First-principles data

Formula & Space group & System & Theory & Remark & Result & experimental value \\
\hline
Ta$_{3}$Cr & P4/mmm & (100)-plane biaxial strain: +1% & r2SCAN+SOC & - & density of states within about 0.2 eV of the Fermi level 1.195 states/eV per atom; mean Fermi velocity 4.088 10⁵ m/s; energy relative to the unstrained cell 2.105 meV/atom; mean in-plane stress, positive in tension 2.265 GPa & - \\
YScAg$_{4}$ & C2/m & (010)-plane biaxial strain: +1% & DFT (PBEsol) & - & volume 19.4 Å³ per atom & - \\
BaSrPd$_{2}$Ga$_{2}$Sn$_{4}$ & Amm2 & - & DFT (PBEsol) & - & volume 24.1 Å³ per atom & - \\
hcp thallium metal & - & - & BLYP & - & density of states within about 0.2 eV of the Fermi level 0.556 states/eV per atom; mean Fermi velocity 8.599 10⁵ m/s & - \\
SrPb$_{2}$O$_{2}$Br$_{2}$ & C2/m & at the lattice parameters of SrPb$_{2}$O$_{2}$Cl$_{2}$ & CAM-B3LYP & - & computed smallest direct gap 6.090 eV & - \\
CaMgTe$_{2}$ & R$\bar{3}$m & - & DFT (r2SCAN) & without LO-TO splitting & highest zone-center phonon frequency 247 cm⁻¹ & - \\
CaInGaTe$_{4}$ & I$\bar{4}$ & - & DFT-LDA & doubtful: it includes the strain energy of another functional's geometry & formation energy -0.59 eV per atom & - \\
Cu$_{2}$Si & Fm$\bar{3}$m & - & DFT (r2SCAN) & - & lowest optical phonon at the zone centre (negative if imaginary) 165.8 cm⁻¹ & - \\
CoIr7 & Fm-3m & - & WC & - & net magnetic moment 0.30 μB per atom & - \\
La$_{2}$Ag$_{2}$SiSn & P3m1 & - & PET-OMat-S (machine-learned potential) & - & lowest optical phonon at the zone centre (negative if imaginary) 59.89 cm⁻¹ & - \\
LuAuSi & P6$_{3}$mc & - & rSCAN & - & volume 19.2 Å³ per atom & LuAuSi (P-6m2): volume 18.79 Å³/atom (diffraction) \\
Sc$_{2}$HfO$_{4}$ & Cmmm & - & DFT (r2SCAN) & without LO-TO splitting & highest zone-center phonon frequency 520 cm⁻¹ & - \\
Ge$_{5}$SSe$_{2}$Te$_{2}$ & R3m & - & PET-OMAD-S (machine-learned potential) & - & shear modulus (Hill average) 25.29 GPa; Young's modulus (Hill average) 63.40 GPa; elastic constant C11 94.22 GPa; elastic constant C12 26.58 GPa; elastic constant C13 28.74 GPa; elastic constant C33 48.11 GPa & - \\
Rh$_{2}$PtInB & P4/mmm & - & DFT (PBEsol) & without LO-TO splitting & highest zone-center phonon frequency 611 cm⁻¹ & - \\
CdGa$_{2}$Te$_{2}$Se$_{2}$ & C2 & - & PET-OMat-S (machine-learned potential) & - & lowest optical phonon at the zone centre (negative if imaginary) 50.61 cm⁻¹ & - \\
Ti$_{2}$HgCl$_{4}$ & C2/m & - & r2SCAN+D3(BJ) & - & lattice constant a 18.20 Å; lattice constant b 3.212 Å; lattice constant c 5.831 Å; density 4.272 g/cm³; mean distance to the nearest neighbour 2.556 Å; β of the conventional cell 92.49 ° & - \\
Zn$_{2}$Sn$_{2}$S$_{3}$Se & Cm & - & DFT (r2SCAN) & without LO-TO splitting & highest zone-center phonon frequency 339 cm⁻¹ & - \\
CaIrSi$_{3}$ & I4mm & - & DFT (PBEsol) & - & volume 17.1 Å³ per atom & - \\
Cd$_{2}$Sn$_{2}$As$_{2}$BiSb & C2 & - & HISS & - & computed smallest direct gap 0.233 eV & - \\
MnCoGa & I4mm & - & PET-OMat-S (machine-learned potential) & - & elastic constant C44 83.04 GPa; Poisson's ratio (Hill average) 0.326 & - \\
CaSiF6 & Fm-3m & - & DFT (PBEsol) & - & computed band gap 7.53 eV & - \\
Ni$_{2}$STe & P$\bar{4}$m2 & at the lattice parameters of Cu$_{2}$STe & PET-OMat-S (machine-learned potential) & without LO-TO splitting & highest zone-center phonon frequency 317 cm⁻¹ & - \\
ZrMoN & P4/nmm & - & DFT (PBEsol) & without LO-TO splitting & highest zone-center phonon frequency 566 cm⁻¹ & - \\
BWO & Aea2 & uniaxial [010] strain of -2.25% & CAM-B3LYP & - & computed band gap 6.23 eV & - \\
PbPo & F-43m & - & OFR2 & - & volume 49.3 Å³ per atom & PbPo (Fm-3m): volume 35.77 Å³/atom (diffraction) \\
NaAgS & P6$_{3}$/mmc & - & PBEsol+D3(BJ) & doubtful: it relaxed to a cell whose proportions differ from the given one's by over 8% & mean electron effective mass 0.05 electron masses & - \\
Cd$_{3}$BeS$_{2}$Te$_{2}$ & R3m & - & DFT (PBEsol) & - & volume 26.2 Å³ per atom & - \\
pyrite-type ruthenium disulphide & - & at a pressure of 3 GPa & DFT (r2SCAN) & - & shear modulus (Hill average) 136.5 GPa; Young's modulus (Hill average) 332.9 GPa; elastic constant C11 455.7 GPa; elastic constant C12 68.64 GPa; elastic constant C44 107.7 GPa & - \\
V$_{6}$AgNi & Pm$\bar{3}$ & - & DFT-LDA & - & density of states within about 0.2 eV of the Fermi level 1.458 states/eV per atom & - \\
Y$_{3}$HfZn$_{4}$ & P4/mmm & - & hybrid DFT (HSE06) & - & formation energy -0.32 eV per atom & - \\
BaSr$_{5}$SSe$_{3}$Te$_{2}$ & Cm & uniaxially strained by -2.4% along [100], zero transverse strain & hybrid DFT (HSE06) & - & lowest optical phonon at the zone centre (negative if imaginary) 49.08 cm⁻¹ & - \\
CaMnSi$_{2}$O$_{6}$ & R$\bar{3}$ & - & SevenNet-l3i5 (machine-learned potential) & without LO-TO splitting & highest zone-center phonon frequency 1062 cm⁻¹ & - \\